Simulation summary

Formula; Symmetry; System; Theory; Remark; Average volume per atom [Å^3/atom]; experiment
zinc-blende CSn; -; -; r2SCAN; -; 16.1; -
tetragonal InRuSc2; #123; at 1 GPa; PET-OMAD-S (machine-learned potential); -; 18.5; InRuSc2 (P4/mmm) at ambient pressure: volume = 19.23 Å³/atom (293 K, diffraction)
monoclinic C3N6Y2; #12; -4.5% biaxial strain in the (001) plane; PBEsol; -; 11.6; -
cubic CuMoTi2; #225; -; r2SCAN; -; 14.9; -
tetragonal ordered AlAs0.4Sb0.6; #119; +1% biaxial strain in the (001) plane; PBEsol; -; 26.9; -
tetragonal Al3CaSr2; #123; -; revTPSS; -; 28.4; -
tetragonal MoNb4Ta2W5; #139; -; r2SCAN+SOC; -; 16.8; -
monoclinic MoSSe; #8; +0.75% biaxial strain in the (100) plane; CHGNet 0.3.0+D3(BJ) (machine-learned potential); -; 18.5; -
Ta2CoRu5; I4/mmm; -; LDA; -; 13.7; -
trigonal I6IrLiRb2; #164; -; PBEsol; -; 37.4; -
orthorhombic Mg2Pd3Sc4Zn3; #44; -; PBEsol; -; 17.2; -
BaCu3Si; R3m; -; PET-MAD-S 1.6 (machine-learned potential); doubtful: the cell isn't fully relaxed; 19.4; -